GeSn2 [No. 156], +1.5% uniaxial strain parallel to [0001]; SevenNet-0 (machine-learned potential) (remark: without LO-TO splitting); highest Γ-point phonon frequency: 203 cm⁻¹
In2HfN3 [No. 164]; DFT (r2SCAN); DOS near EF (about ±0.2 eV): 0.286 states/eV per atom
Au2SiS3 [No. 9]; DFT (PBEsol); lowest Γ-point phonon frequency excluding acoustic modes (imaginary reported as negative): 26.03 cm⁻¹; mean high-frequency relative permittivity: 9.114; long-wavelength refractive index n∞ averaged over polarisation directions: 3.019
Ag2Zn2AlGaTe6 [P1]; DFT (r2SCAN) (remark: without LO-TO splitting); highest Γ-point phonon frequency: 324 cm⁻¹
SnGe4S2Te3 [Cm]; optB86b-vdW; hole effective mass (harmonic mean over directions): 0.123 m0
WRu2Ga [No. 225]; PET-OMAD-S (machine-learned potential) (remark: without LO-TO splitting); highest Γ-point phonon frequency: 207 cm⁻¹
Pb3Ge5 [No. 38], (010) plane strained biaxially by +1.5%; DFT (r2SCAN); lowest Γ-point phonon frequency excluding acoustic modes (imaginary reported as negative): 25.89 cm⁻¹
Sc3In2YN6 [P2/m]; DFT (r2SCAN); cell volume per atom: 12 Å³ per atom
Y2MnRe3Al4C2 [No. 69]; hybrid DFT (HSE06) (remark: doubtful); net spin moment: 0.1 Bohr magnetons per atom
Mg2CdZn2S5 [I-4m2]; PET-MAD-S 1.6+D3(BJ) (machine-learned potential) (remark: without LO-TO splitting); highest Γ-point phonon frequency: 424 cm⁻¹
IrCuMg4 [No. 123]; r2SCAN+rVV10; cell volume per atom: 20 Å³ per atom
TiMoCu2 [Imm2]; DFT (r2SCAN); calculated band gap Eg: 0.0 eV
Hf2Sn [I4/mmm], on the lattice of Ti2Sn; DFT (r2SCAN); bulk resistivity × MFP, basal plane: 34.24 10⁻¹⁶ Ω m²; ρλ figure of merit for c-axis transport: 18.39 10⁻¹⁶ Ω m²
TaPd2Ni [No. 123]; PET-OMat-S (machine-learned potential); lowest Γ-point phonon frequency excluding acoustic modes (imaginary reported as negative): 90.35 cm⁻¹
TaPd2 [No. 71], (100) plane strained biaxially by -1.5%; DFT (r2SCAN); a-axis lattice constant: 2.935 Å; cell length b: 3.783 Å; c: 8.317 Å; ρ_calc: 14.16 g/cc; mean nearest-neighbour distance: 2.754 Å; shortest Ta–X distance (X in the first shell): 2.761 Å; vs expt.: TaPd2 (Immm): a = 2.896, b = 3.79, c = 8.397 Å (diffraction, on the paper's own axes)
YScAl2N4 [No. 12]; DFT (r2SCAN); total (electronic + ionic) dielectric constant: 34
ordered Sn0.125Ge0.25Si0.625 [No. 111], -1% uniaxial strain parallel to [001]; DFT (r2SCAN); cell volume per atom: 22 Å³ per atom
Cd2HgSSe2 [No. 1]; DFT (r2SCAN); mean interatomic distance between mercury and its 4 nearest neighbouring atoms: 2.649 Å
Ga3Al2N4P [No. 8], (010) plane strained biaxially by +1%; HISS; calculated band gap Eg: 1.7 eV
Mg2ZnO3 [No. 187], (0001) plane strained biaxially by +1%; evGW@r2SCAN; calculated band gap Eg: 4.9 eV
CuIn4AlTe8 [No. 111]; hybrid DFT (HSE06); lowest Γ-point phonon frequency excluding acoustic modes (imaginary reported as negative): 37.63 cm⁻¹
CuAl2-type RhZr2; HSEsol; calculated band gap Eg: 0.0 eV; vs expt.: band gap = 0 eV (a metal, no gap)
Sr4Br7Cl [Pm]; DFT (r2SCAN); enthalpy of formation: -2.6 eV/atom
CuBiW2O8 [No. 1]; DFT (r2SCAN); enthalpy of formation: -1.9 eV/atom
Y2NBi [No. 129], +2% (110) biaxial strain, out-of-plane dimension fixed; DFT (r2SCAN) (remark: without LO-TO splitting); highest Γ-point phonon frequency: 491 cm⁻¹
Sr4Ir2Pt2C3N [Fmmm]; DFT (PBEsol); isotropic aggregate VS: 2.360 km s⁻¹; Debye temperature from elastic constants: 294.0 K
ordered Ge0.5Si0.5O2 [No. 20]; PET-OMAD-S (machine-learned potential); compression modulus: 16 GPa
Mg4RhPd2Au [No. 166], under uniaxial strain of +2% in the [0001] direction, other dimensions fixed; hybrid DFT (HSE06); calculated band gap Eg: 0.0 eV
InGa2AlAs4 [P3m1]; hybrid DFT (HSE06) (remark: doubtful: it includes the strain energy of another functional's geometry); enthalpy of formation: -0.4 eV/atom
ZnCdSi2P3As [No. 1]; hybrid DFT (HSE06); calculated band gap Eg: 2.0 eV
MgZn3S2Te2 [No. 5]; DFT (r2SCAN); mean high-frequency relative permittivity: 6.132; long-wavelength refractive index n∞ averaged over polarisation directions: 2.476
OsSn [No. 198]; DFT (PBEsol); cell volume per atom: 17 Å³ per atom